Ta2SiSeTe (P3m1), -2% [1-100] uniaxial strain by r2SCAN+D3(BJ) → volume 21.3 Å³ per atom
CBrN (I4mm), at 4 GPa by r2SCAN+D3(BJ) → volume 19.8 Å³ per atom
CaC2N2S2 (C2/c) by PET-OMAD-S (machine-learned potential) → volume 16.7 Å³ per atom [experiment: volume = 17.37 Å³/atom (diffraction)]
Ti4CoCu8Al3 intermetallic (P4/mmm), at 16 GPa by LDA → net moment 0.04 μB per atom